Benchmark for GdCuIn (P-62m)

Lattice constant a: measured: 7.463 Å | calculated: PBEsol 7.376 Å
Lattice constant c: measured: 3.996 Å | calculated: PBEsol 3.95 Å